DFT results

LiCuAl2Te4 (space group I-4, no. 82) was studied in HSE06 hybrid DFT, where its calculated minimum direct band gap equals 2.57 eV and its calculated band-gap energy (incl. SOC) equals 2.35 eV.

Ag2GaAlO4 (space group P-3m1, no. 164) was studied in an optimally tuned hybrid (PBE-based, with a spin-orbit correction), where its calculated direct–fundamental bandgap difference (optimally tuned hybrid functional) equals 1.43 eV.

Within r2SCAN meta-GGA, He(i) in HfZr5N3 (space group Cmmm, no. 65) is found to have an Eb of one added He atom of -2.68 eV, an effective volume of one added helium atom of 1.9 Å3 and a Δμ_tot of the cell upon incorporation of a single He atom of 0.00 μ_B.

Within HSE06 hybrid DFT, Ti3GeO8 (space group Cmmm, no. 65) is found to have a calculated bandgap energy of 3.14 eV.

F(i) in perovskite CaNbO3 was studied in r2SCAN meta-GGA, where its Eb of one added F atom equals 3.35 eV, its effective volume of one added fluorine atom equals 4.3 Å3 and its Δμ_tot of the cell upon incorporation of a single F atom equals 0.63 μ_B.

BaCu9Ge4 (space group I4/mcm, no. 140) was studied in r2SCAN, from the Fermi surface, where its mean free-carrier plasma frequency ωpl equals 3.27 eV.

Cs3PrO3 (space group C2/m, no. 12) was studied in the free ion's multiplets, where its μ_eff (free f ion, 300 K) equals 3.6 μ_B.

NiWO4 (space group Cmmm, no. 65) was studied in r2SCAN meta-GGA, where its V/N equals 10.6 Å³ per atom. When NiWO4 (P2/c) is measured, the volume is 10.65 Å³/atom (diffraction).

Within r2SCAN meta-GGA, the (11-20) surface of Mn3SiC (space group R-3m) (remark: perhaps lowered by a distortion) is found to have an E_surf of 1.62 J m-2.

Within r2SCAN meta-GGA, a Ti4C3N(1 0 0) slab (space group Pm-3m, no. 221) (remark: on the Ti2CN side of (100), N next to Ti, H to C and Ti) is found to have a r2SCAN activation energy for dissociation of adsorbed NH3 of 1.03 eV, an activation barrier Ea for dissociative adsorption of NH3(g) calculated with the r2SCAN functional of 0.34 eV and a r²SCAN transition state energy for dissociative chemisorption of NH3 of 0.336 eV.

Within r2SCAN meta-GGA, ZrPd5Si (space group P4/mmm) is found to have an incompressibility of 183 GPa.

The (10-11) surface of Nb2Co3Ge (space group P63/mmc) (no spin) was studied in DFT (PBEsol), where its E_surf equals 2.70 J m-2.